Computed values

- Ca$_{2}$Au$_{2}$AsBi (P3m1, no. 156): optB88-vdW volume 24.8 Å³ per atom
- ZrPtGe (F$\bar{4}$3m, no. 216), pressurized to 3 GPa: LDA volume 18.6 Å³ per atom [experiment: ZrPtGe (Pnma) at ambient pressure: volume = 16.91 Å³/atom (295 K, diffraction)]
- TaAg$_{2}$ (Cmcm, no. 63): HSE06 volume 17.4 Å³ per atom
- ZrTi$_{2}$Pd$_{3}$Zn$_{6}$ (Imm2, no. 44): WC volume 14.7 Å³ per atom
- A15 V$_{3}$Al: optB86b-vdW volume 13.6 Å³ per atom
- Mg$_{2}$WRh$_{3}$ (P4/mmm, no. 123): MACE-MPA-0 (machine-learned potential) volume 15.3 Å³ per atom
- Li$_{2}$HgSiSe$_{4}$ (I$\bar{4}$2m, no. 121): PBEsol+U volume 23.6 Å³ per atom
- Li$_{2}$MnSnSe$_{4}$ (I$\bar{4}$, no. 82), under biaxial strain of +3% in the (001) plane: HSE06 volume 26.3 Å³ per atom
- BaCu2Al (R-3m), +0.75% uniaxial strain along [0001]: HSE06 volume 23.7 Å³ per atom
- NaLuP$_{2}$O$_{6}$ (R3, no. 146): r²SCAN volume 14.0 Å³ per atom
- AlPS4 (I-4): LDA volume 20.8 Å³ per atom [experiment: AlPS4 (P222): volume = 23.99 Å³/atom (diffraction)]
- ordered Ge$_{0.125}$Si$_{0.875}$ (P$\bar{4}$m2, no. 115): r²SCAN+rVV10 volume 20.3 Å³ per atom
- Zn$_{2}$CdTe$_{3}$ (Cmc2$_{1}$, no. 36): optB86b-vdW+U volume 30.3 Å³ per atom
- Mg2SeTe (R-3m), +0.5% uniaxial strain along [1-100]: PET-OMat-S (machine-learned potential) volume 23.8 Å³ per atom
- TaCu2Al (P4/mmm): LDA volume 13.5 Å³ per atom
- MgTaRu$_{2}$ (Fm$\bar{3}$m, no. 225): HSE06 volume 14.9 Å³ per atom
- Hf$_{3}$NbN$_{4}$ (Pmm2, no. 25): GGA-PBEsol volume 11.4 Å³ per atom
- BaLaPd$_{2}$P$_{2}$ (P$\bar{3}$m1, no. 164), pressurized to 3 GPa: r²SCAN volume 22.0 Å³ per atom
- Y2ZrNiCu2Al3 (Amm2): vdW-DF3-opt2 volume 17.7 Å³ per atom
- K$_{2}$BaMoWO$_{8}$ (R3m, no. 160): HISS volume 17.4 Å³ per atom
- TiTaCSe$_{2}$ (P3m1, no. 156): HSE06+D3(BJ) volume 15.7 Å³ per atom
- Pb$_{2}$F$_{2}$ClBr (P4mm, no. 99): PET-MAD-S 1.6 (machine-learned potential) volume 21.6 Å³ per atom
- TaCoCu4 (F-43m): HSE06 (remark: doubtful: a missing or small moment may come from starting with too little spin, or none) volume 12.3 Å³ per atom
- MnS (I$\bar{4}$m2, no. 119): B3LYP volume 22.8 Å³ per atom [experiment: MnS (F-43m): volume = 21.95 Å³/atom (diffraction)]
- Li$_{2}$YSbTe$_{4}$ (P2/m, no. 10): LDA volume 26.6 Å³ per atom
- L12 YAl$_{3}$: GGA-PBEsol volume 18.8 Å³ per atom
- ordered Mg$_{0.5}$Cd$_{0.5}$Te (P$\bar{4}$m2, no. 115), under biaxial strain of +1.2% in the (001) plane: GGA-PBEsol volume 34.1 Å³ per atom
- CdSiF$_{6}$ (R$\bar{3}$, no. 148): SG4 volume 13.1 Å³ per atom
- AlBP2 (P-4m2), +0.5% biaxial strain in the (001) plane: PET-OMAD-S (machine-learned potential) volume 15.8 Å³ per atom
- ZrPt$_{2}$S$_{2}$Te$_{4}$ (P3m1, no. 156), pressurized to 0.5 GPa: r²SCAN+rVV10 volume 23.8 Å³ per atom
- ordered Sc$_{0.5}$Al$_{0.5}$N (P3m1, no. 156), uniaxially strained by -2.25% along [11$\bar{2}$0]: OFR2 volume 12.2 Å³ per atom
- Pd$_{9}$CdIn$_{2}$ (P$\bar{3}$m1, no. 164): PET-MAD-S 1.6 (machine-learned potential) volume 16.0 Å³ per atom